DFT results

| crystal | symmetry | case | measured | theory | remark | result |
|---|---|---|---|---|---|---|
| ScYIr4 | F-43m, cubic | - | - | DFT (PBEsol) | - | formation energy -0.75 eV per atom |
| Ba3Sc4O9 | R-3 | - | - | HSE06 hybrid DFT | - | lowest optical phonon at the zone centre (negative if imaginary) 55.56 cm⁻¹ |
| TaIr | P4/mmm, tetragonal | +1.5% uniaxial strain along [100], other dimensions held | - | DFT (PBEsol) | - | lowest optical phonon at the zone centre (negative if imaginary) 120.7 cm⁻¹ |
| MgZnSi2SbP3 | P1, triclinic | - | - | DFT (PBEsol) | doubtful | static dielectric constant 13.8 |
| KCaBiI6 | P312, trigonal | - | - | r2SCAN meta-GGA | - | volume 46.9 Å³ per atom |
| Ba2SrAg | P4/mmm | - | - | rMS-RPBEl | - | formation energy -0.12 eV per atom |
| Zn3CdAl2P2N8 | P1, triclinic | - | - | HSE06 hybrid DFT | - | calculated band gap 3.59 eV |
| Sn4SSeTe2 | R3m, rhombohedral | +1.2% biaxial strain in the (11-20) plane | - | HSE06 hybrid DFT | - | calculated band gap 0.35 eV |
| Rh2FeAl | P4/mmm, tetragonal | - | - | v2-sregTM | - | net magnetic moment 1.05 μB per atom |
| IrCu3 | Pmmm, orthorhombic | on the lattice of IrRh3 | - | OFR2 | - | density of states within about 0.2 eV of the Fermi level 0.920 states/eV per atom; mean Fermi velocity 3.441 10⁵ m/s |
| InGaPSb | P21/m | - | - | DFT (PBEsol) | - | volume 22.6 Å³ per atom |
| cristobalite-type PNO | I212121, orthorhombic | - | - | PET-MAD-S 1.6 (machine-learned potential) | - | volume 12.5 Å³ per atom |
| full-Heusler LuPd2Sn | - | +1.5% shear strain between [001] and [110] | unstrained LuPd2Sn (Fm-3m): electron–phonon coupling constant = 0.58 (polycrystal, by McMillan's formula, inverted McMillan formula from Tc and the Debye temperature) | r2SCAN meta-GGA | - | lowest optical phonon at the zone centre (negative if imaginary) 70.10 cm⁻¹; electron-phonon coupling constant λ 0.853; electrons' mean free path at 300 K 4.172 nm |
| β-Sn | I41/amd | -1% uniaxial strain along [001] | - | r2SCAN meta-GGA | - | lowest optical phonon at the zone centre (negative if imaginary) 47.26 cm⁻¹ |
| Sc3YAl8 | P3m1, trigonal | - | - | PET-OMat-S (machine-learned potential) | - | bulk modulus 84 GPa |
| KRbCrH5 | Pmmm | - | - | HISS | not the ground state | hole mass (harmonic mean over directions) 1.023 m_e; shear modulus (Hill average) 14.74 GPa; Young's modulus (Hill average) 35.93 GPa; highest zone-centre vibration of the computed cell 1577 cm⁻¹; largest spin moment on one atom 2.410 μB; energy of mixing from Rb2CrH5 and K2CrH5 in the P4/mmm structure 0.013 meV/atom |